Simulation summary

ordered PbTi₀.₅Hf₀.₅O₃ in P4/mmm, #123 (under 2 GPa) was studied in GGA-PBE (remark: doubtful), where its average electron effective mass equals 0.74 m0.
Within GGA-PBEsol, ZrNb2MoN4 in P-3m1 (-2% biaxial strain in the (11-20) plane) is found to have an average in-plane stress (tensile positive) of -12.53 GPa.
A freestanding sheet of ordered MnSe₀.₇₅Te₀.₂₅ (uniaxial Δa/a0 = -0.75%, with a the shortest lattice vector) was studied in GGA-PBEsol, where its in-plane strain perpendicular to the loading direction equals 0.653 %.
In2Ga in Fmmm (Fmmm order) was studied in GGA-PBEsol, where its calculated band gap equals 0.00 eV.
ordered In₀.₈Al₀.₂Sb in R3m, #160 was studied in GGA-PBEsol, where its mean atomic volume equals 34.4 Å3/atom.
ordered Hf₀.₄Ti₀.₆N in R3̄m, #166 (uniaxially strained by -1% along [0001]) was studied in GGA-PBE, where its DOS within ~0.2 eV of EF equals 0.401 states/eV per atom, its ΔE vs. the undeformed cell equals 1.174 meV atom⁻¹ and its longitudinal stress in uniaxial tension (+) or compression (−) equals -3.562 GPa.
tetragonal PbTiO₃ (uniaxially strained by +0.8% along [110]) was studied in GGA-PBEsol (remark: doubtful), where its average electron effective mass equals 0.80 m0.
Within r2SCAN meta-GGA, Al3 N1 P1 Sb1 in Cm, #8 is found to have a smallest first-neighbour distance of phosphorus of 2.349 Å and a maximum first-shell P–neighbour separation r_max of 2.403 Å.
Within HSE06@PBE, ordered K₁.₅Li₁.₅P₀.₅As₀.₅ in R3m, #160 is found to have a calculated min. direct gap of 1.928 eV.
Within GGA-PBEsol, ordered Si₀.₃Ge₀.₇ in R3m, #160 is found to have an average electron effective mass of 0.26 m0.
Within GGA-PBE, Ag1 Ga2 Ti1 in Fm3̄m, #225 is found to have an elastic tensor component C12 of 84.12 GPa, an elastic tensor component C44 of 20.30 GPa, a maximum site-projected spin moment of 0.728 μB, an isotropically averaged Drude plasma energy of 4.493 eV, a (ρλ)_avg over directions of 10.28 10⁻¹⁶ Ω m² and a polycrystalline Poisson's ratio ν (Hill average) of 0.423.
Within PBE+D4, Al1 Cl4 Cu1 in P2/m, #10 (uniaxially strained by +1.2% along [100]) is found to have a mean atomic volume of 21.0 Å3/atom. Measurements on unstrained Al1 Cl4 Cu1 (Pna21) find a volume of 25.06 Å³/atom (293 K, diffraction).
Within GW (G₀W₀@PBE), O4 Si1 Ti1 in Cmmm, #65 (uniaxially strained by +1.6% along [100]) is found to have a calculated min. direct gap of 2.710 eV.
Ga1 Te1 in R3m, #160 was studied in PBE+D3(BJ), where its mass density equals 5.495 g/cm³, its mean distance to the closest neighbouring atom equals 2.561 Å, its a-axis length equals 4.083 Å, its cell length c equals 24.78 Å and its avg. NN distance at the Te site (3 neighbors) equals 2.681 Å. In experiments on Ga1 Te1 (monoclinic, C2/m), the density is 5.44 g/cm³.
Br1 Cl1 O5 Pb3 W1 in Cmcm, #63 was studied in r²SCAN+SOC (remark: doubtful), where its average electron effective mass equals 2.30 m0.
Within optB88-vdW, Br1 Sb1 Sn1 in P3m1, #156 (in the SnAsBr lattice) is found to have a DOS within ~0.2 eV of EF of 0.553 states/eV per atom and a mean carrier speed at the Fermi energy of 5.439 10⁵ m/s.